Crystal  Symmetry  Case  Theory  Volume [Å³/atom]  expt.
CuNi6O8  Immm  -  r2SCAN  9.4  -
NiLiO$_2$  P2$_1$/c  -  r2SCAN+U+rVV10  8.3  -
Sc2FeGa  Fm-3m  -  r2SCAN  18.0  -
tetragonal Fe$_2$B  I4/mcm  -  PBE  9.0  volume 9.24 Å³/atom (diffraction)
CdLiBO$_3$  P$\bar{6}$  -  r2SCAN  10.8  volume 10.88 Å³/atom (diffraction)
Ag$_4$KCs$_3$  Pm$\bar{3}$m  -  PBE  54.7  -
RbCsF$_2$  R$\bar{3}$m  -  r2SCAN  24.7  -
LaYO2(C2O4)  Fmm2  -  HSE06  13.8  -
InLuS$_2$  R$\bar{3}$m  -  r2SCAN  24.6  -
Ti2Si  I4/mcm  -  r2SCAN  15.4  -
Tb$_3$Ca$_2$Si$_3$  P6$_3$/mcm  NSP calculation  r2SCAN  25.6  -
AuPtBaCs  F$\bar{4}$3m  -  r2SCAN  31.6  -
Na4O(N3)2  Cmce  -  r2SCAN  14.6  -
BS  R-3m  -  PBE  16.5  -
GaCaGeH  P3m1  -  r2SCANh  17.4  volume 17.90 Å³/atom (diffraction)
Nb2Pb15S3  P-6m2  -  r2SCAN+rVV10  27.0  -
LuLaF$_6$  Pmn2$_1$  -  r2SCAN  13.2  -
WY$_2$O$_6$  P4$_2$/mnm  -  PBE  13.8  WY2O6 (P212121): volume 12.98 Å³/atom (diffraction)
Ni$_4$Se$_5$  C222$_1$  -  r2SCAN  16.9  -
CaLiH$_3$  R$\bar{3}$c  -  r2SCAN+rVV10  9.6  -
ZnCsAs  P6$_3$/mmc  -  r2SCAN  30.8  -
Mg$_2$Sm$_3$N$_5$S$_2$  P4/nmm  -  r2SCAN+rVV10  16.9  -
LuYb$_3$CeO$_5$  R3m  -  r2SCAN+U  13.9  -
perovskite ScPrO$_3$  -  -  PBE  13.4  volume 13.01 Å³/atom (298 K, diffraction)